Calculated properties

Measurements on ZnTiO3 (R-3) find a band gap of 3.1 eV and a density of 5.12 g/cm³ (298 K).
Q: What does r2SCANh give for LiNbO3-type ZnTiO<sub>3</sub>?
A: The theoretical least direct gap is 4.30 eV, the density is 5.26 g/cm³ and the energy above competing phases is 35 meV/atom.

Q: What does HSE06 give for Li<sub>3</sub>Mg<sub>3</sub>As<sub>2</sub>P (space group P3m1)?
A: The theoretical least direct gap is 2.69 eV.

Task: estimate the HSE06 result for Sn<sub>2</sub>GeTe<sub>3</sub> (space group P-3m1).
Answer: theoretical least direct gap 0.28 eV

Measurements on K2LiAlF6 (high-temperature form, P3m1) find a density of 2.996 g/cm³ (single crystal, directly measured density).
Task: estimate the r2SCAN0 result for K<sub>2</sub>LiAlF<sub>6</sub> (space group P6<sub>3</sub>mc).
Answer: theoretical least direct gap 11.42 eV, density 3.09 g/cm³ and energy above competing phases 10 meV/atom

Task: estimate the HSE06 result for RbNdSe<sub>2</sub> (space group R-3m) (remark: 4f levels left out).
Answer: theoretical least direct gap 3.22 eV

Task: estimate the HSE06 result for Tb<sub>3</sub>ScS<sub>6</sub> (space group R3) (remark: 4f levels left out).
Answer: theoretical least direct gap 3.38 eV

Q: What does HSE06 give for LiHS (space group Fdd2)?
A: The theoretical least direct gap is 4.97 eV.

Q: What does r2SCAN give for Li3TlSnSe4 (space group P-43m)?
A: The theoretical least direct gap is 2.16 eV.

Task: estimate the HSE06 result for Si2O3Cl2 (space group P321).
Answer: theoretical least direct gap 7.29 eV

Experimentally, AgFeO2 (3-layer polytype, R-3m) has an optical gap of 1.82 eV (powder, diffuse reflectance).
Task: estimate the r2SCAN+U result for 2H-AgFeO2 (space group P63/mmc).
Answer: theoretical least direct gap 1.62 eV

As measured, GeSe2 (P21/c) has a band gap of 2.5 eV (crystalline).
Q: What does HSE06 give for cristobalite-like GeSe<sub>2</sub> (space group I-42d)?
A: The theoretical least direct gap is 2.71 eV.

Task: estimate the HSE06 result for LaTh<sub>2</sub>O<sub>4</sub>N (space group R3m).
Answer: theoretical least direct gap 4.17 eV